First-principles data

| Formula | Space group | Functional | Remark | E_form [eV per atom] | experimental value |
|---|---|---|---|---|---|
| Mg2Hg4Se3S3 | No. 1 | DFT-PBEsol | - | -0.57 | - |
| In2SeS | R3m | DFT-r2SCAN | - | -0.59 | - |
| BeAl2Te4 | No. 82 | DFT (LDA) | - | -0.38 | - |
| RbCsAuBi | Ama2 | mBEEF | - | -0.55 | - |
| CsTbS2 | No. 194 | rMS-RPBEl | doubtful: it includes the strain energy of another functional's geometry | -1.80 | - |
| Pb2AlNbO6 | No. 25 | DFT-r2SCAN | - | -2.35 | - |
| ScGe2TaO8 | No. 82 | DFT-HSE06 | doubtful: it includes the strain energy of another functional's geometry | -2.51 | - |
| SrGaSb | P3m1 | DFT-PBEsol | - | -0.63 | - |
| CuAu-type CuGaSe2 | - | mBEEF | - | -0.49 | CuGaSe2 (I-42d): formation enthalpy -0.8203 eV/atom |
| PbSnSSe | No. 10 | optB88-vdW | - | -0.58 | - |
| Mg2Cd2Zn2SO5 | C2 | DFT-r2SCAN | - | -1.66 | - |
| Cu2GeS3 | No. 44 | DFT-HSE06 | doubtful: it includes the strain energy of another functional's geometry | -0.43 | Cu2GeS3 (Cc): formation enthalpy -214 kJ/mol (by electromotive force measurements) |
| CaHfGeO5 | No. 15 | LAK | doubtful: it includes the strain energy of another functional's geometry | -3.10 | - |
| CuAl3As2Te2 | P-4m2 | DFT (LDA) | - | -0.38 | - |
| Hf2PdPt3 | No. 99 | r²SCAN+D3(BJ)+SOC | - | -1.03 | - |
| LiRuAs2O6 | R3 | DFT-PBEsol | not the ground state | -1.18 | - |
| V6N | No. 162 | SCAN | - | -0.33 | - |
| Al7As2Sb5 | No. 160 | r²SCAN-L | - | -0.34 | - |
| Mg2Pt | No. 140 | BEEF-vdW | - | -0.67 | formation enthalpy -195.6 kJ/mol (powder, 298 K, solution calorimetry in tin) |
| Ta3Ir6CuAu2 | Immm | DFT-HSE06 | - | -0.46 | - |
| Ba2SrCaTe4 | No. 139 | r²SCAN+D3(BJ) | - | -2.01 | - |
| Zn5S2Te3 | No. 44 | DFT-HSE06 | - | -0.71 | - |
| Nb2CuRh | No. 12 | PET-OMat-S (machine-learned potential) | - | -0.17 | - |
| AuSbO4 | No. 82 | DFT-HSE06 | - | -0.56 | - |
| AuAlSe2 | No. 166 | PET-OMat-S+D3(BJ) (machine-learned potential) | - | -0.49 | - |
| Hf2InN | No. 166 | DFT-PBEsol | - | -1.10 | - |
| POCl | No. 129 | BLYP+D3 | - | -0.59 | - |
| BaTiP2O8 | No. 164 | SevenNet-0+D3(BJ) (machine-learned potential) | - | -2.80 | - |
| MgZn5S4Se2 | No. 156 | DFT-HSE06 | doubtful: it includes the strain energy of another functional's geometry | -0.99 | - |
| Ba2CdAs2 | No. 36 | DFT-PBEsol | - | -0.97 | - |
| Tl3InP2As2 | No. 5 | DFT-HSE06 | - | 0.00 | - |
| Ru2AlNi | No. 25 | DFT-HSE06 | doubtful: it includes the strain energy of another functional's geometry | -0.23 | - |